{"formula": "ordered Ge0.5Sn0.5Te2", "sg": "No. 36", "xc": "r²SCAN+rVV10", "energy of formation [eV/atom]": -0.07}
{"formula": "BiSn2Ag6Au3", "sg": "No. 156", "xc": "DFT-r2SCAN", "energy of formation [eV/atom]": 0.06}
{"formula": "ZnPb2S2Se", "sg": "C2", "xc": "DFT-r2SCAN", "energy of formation [eV/atom]": -0.65}
{"formula": "BiAg6SbTe4Se4", "sg": "No. 1", "xc": "DFT (LDA)", "remark": "doubtful: it includes the strain energy of another functional's geometry", "energy of formation [eV/atom]": 0.12}
{"formula": "CdSnMg2Te4", "sg": "No. 12", "xc": "DFT (LDA)", "remark": "doubtful: it includes the strain energy of another functional's geometry", "energy of formation [eV/atom]": -0.53}
{"formula": "Au5Ir", "sg": "No. 12", "xc": "DFT-HSE06", "energy of formation [eV/atom]": 0.21}
{"formula": "TaWNiAl5", "sg": "Pmm2", "xc": "DFT (LDA)", "remark": "doubtful: it includes the strain energy of another functional's geometry", "energy of formation [eV/atom]": -0.24}
{"formula": "Cu3Fe7Ni2Pd2", "sg": "P4mm", "xc": "DFT-r2SCAN", "remark": "doubtful: it includes the strain energy of another functional's geometry", "energy of formation [eV/atom]": 0.03}
{"formula": "Ta2SrSb2O11", "sg": "No. 8", "xc": "vdW-DF-cx", "remark": "doubtful: it includes the strain energy of another functional's geometry", "energy of formation [eV/atom]": -2.16}
{"formula": "L21 AlCo2Mn", "xc": "DFT-r2SCAN", "energy of formation [eV/atom]": -0.38, "experiment": "AlCo2Mn (alloy, Pm-3m): formation enthalpy = -110.4 kJ/mol (298 K, high-temperature direct synthesis calorimetry)"}
{"formula": "AuSc2Si3", "sg": "No. 187", "xc": "DFT-PBEsol", "energy of formation [eV/atom]": -0.65}
{"formula": "Sc4FeIr", "sg": "P4/mmm", "xc": "DFT-r2SCAN", "remark": "doubtful: it includes the strain energy of another functional's geometry", "energy of formation [eV/atom]": -0.37}